compound; space group; lab value; theory; result
dimanganese silicate (Mn₂SiO₄); Fd3̄m; Mn2SiO4 (Pnma): volume 11.62 Å³/atom (diffraction); r²SCAN+U; atomic volume 10 Å³/atom
PbThOS₂; P4/nmm; -; r²SCAN+rVV10; magnetic moment 0.0 Bohr magnetons per atom